Calculated properties

Task: estimate the r2SCAN+D3(BJ) result for a sheet of VS2 (space group P-3m1) (1 layer).
Answer: work function Φ 5.59 eV

Task: estimate the GGA-PBEsol result for the (11-20) surface of MAX-phase Ti₂AlN (7.4 Å film).
Answer: work function Φ 3.38 eV

Q: What does DFT-LDA give for the (11-20) surface of PtSeTe (space group P3m1) (9.8 Å film)?
A: The work function Φ is 4.98 eV.

Task: estimate the rev-vdW-DF2 result for the (10-10) surface of TiNb₃Ru₆Al₂ (space group P-3m1) (7.5 Å film).
Answer: work function Φ 4.24 eV

Task: estimate the GGA-PBEsol result for the (010) surface of ZrNb3 (space group Cmmm) (4.8 Å film).
Answer: work function Φ 4.49 eV

Task: estimate the LAK result for the (11-20) surface of CaGe₂ (space group P-3m1) (18.3 Å film) (remark: doubtful: the k-mesh, or the interpolation on it, may be too coarse).
Answer: work function Φ 4.01 eV

Q: What does GGA-PBEsol give for the (10-11) surface of Sn₄As₃ (space group R-3m) (10.6 Å film)?
A: The work function Φ is 4.50 eV.

Task: estimate the WC result for the (11-20) surface of ordered Hf₀.₅Zr₀.₅N (space group P-6m2) (6.3 Å film).
Answer: work function Φ 3.19 eV

Task: estimate the GGA-PBEsol result for the (0 1 0) surface of ordered Ta₀.₂₅Nb₀.₇₅Ru (space group Cmmm) (17.8 Å film).
Answer: work function Φ 4.47 eV

Task: estimate the GGA-PBEsol result for the (1 0 0) surface of In₂AlSb₃ (space group I-4m2) (6.8 Å film) (remark: doubtful).
Answer: work function Φ 4.66 eV

Task: estimate the GGA-PBE result for C substituting for P in a sheet of Ge2PBr (under +2% of biaxial strain in its plane, 1 in 8).
Answer: work function Φ 5.62 eV

Task: estimate the GGA-PBEsol result for the (010) surface of PdPtTe2 (space group P21/m) (4.0 Å film).
Answer: work function Φ 4.50 eV

Q: What does r²SCAN give for the (1 1 0) surface of TaRu₂Al (space group P4/mmm) (6.5 Å film)?
A: The work function Φ is 4.73 eV.

Q: What does GGA-PBE give for the (1 1 0) surface of L21 TiCo₂Sn (4.2 Å film)?
A: The work function Φ is 3.86 eV.

Task: estimate the GGA-PBEsol result for the (1 0 0) surface of Ni₂CuSn (space group Ama2) (4.2 Å film).
Answer: work function Φ 4.69 eV

Task: estimate the r2SCAN+SOC result for the (1 0 0) surface of Nb₄CN₂ (space group I-4m2) (8.8 Å film).
Answer: work function Φ 3.24 eV

Q: What does DFT-LDA give for the (0 1 0) surface of TiMo (space group Cmmm) (13.9 Å film)?
A: The work function Φ is 4.86 eV.

Q: What does r²SCAN give for the (1 0 0) surface of W₂MoSi₆ (space group Fmmm) (4.6 Å film)?
A: The work function Φ is 4.57 eV.

Task: estimate the GGA-PBE result for the (1 1 0) surface of InLiO (space group P4/mmm) (6.4 Å film).
Answer: work function Φ 3.81 eV

Task: estimate the GGA-PBE result for a thin (100)-oriented layer of IrSi (about 8 Å thick, with C for the outermost Si).
Answer: work function Φ 5.24 eV

Task: estimate the r²SCAN result for the (1 1 1) surface of α-AuTi₃ (space group Pm-3m) (7.0 Å film).
Answer: work function Φ 4.37 eV

Task: estimate the GGA-PBEsol result for the (010) surface of FeSb2 (space group Pnnm) (12.9 Å film) (remark: doubtful).
Answer: work function Φ 4.69 eV

Task: estimate the PBEsol+SOC result for the (100) surface of Re2SiGe (space group P21) (9.6 Å film).
Answer: work function Φ 4.52 eV

Task: estimate the PBE+D3(BJ) result for an atomically thin sheet of 1T-VTe₂ (space group P-3m1) (1 layer).
Answer: work function Φ 4.49 eV
In experiments on VTe2 (P-3m1), the work function is 4.7 eV (film, 1 layer, (001) face, 300 K, synchrotron photoemission).

Q: What does optB88-vdW give for the (11-20) surface of In₂Al₅ (space group R-3m) (7.7 Å film)?
A: The work function Φ is 3.81 eV.

Task: estimate the optB86b-vdW result for the (1 0 1) surface of WGe₂ (space group I4/mmm) (9.3 Å film).
Answer: work function Φ 4.89 eV

Q: What does rVV10 give for the (0 1 0) surface of GeSiC (space group Imm2) (6.8 Å film)?
A: The work function Φ is 4.79 eV.

Q: What does r²SCAN give for the (001) surface of PtSn4 (space group Ccce) (9.8 Å film)?
A: The work function Φ is 4.48 eV.
In the lab, PtSn4 (orthorhombic PtSn4, Ccce) shows a work function of 4.7 eV (film, (010) face, photoemission secondary electron cut-off).

Task: estimate the GGA-PBE result for a sheet of Nb2CS2.
Answer: work function Φ 5.51 eV

Q: What does GGA-PBEsol give for the (0 1 0) surface of PtNiGe₂ (space group Pmc2₁) (6.0 Å film)?
A: The work function Φ is 4.79 eV.

Task: estimate the GGA-PBE result for the (11-20) surface of CrMoCN (space group P3m1) (8.4 Å film) (remark: doubtful).
Answer: work function Φ 4.23 eV

Q: What does GGA-PBE give for the (10-10) surface of ordered Sc₀.₅In₀.₅N (space group R-3m) (5.6 Å film)?
A: The work function Φ is 4.30 eV.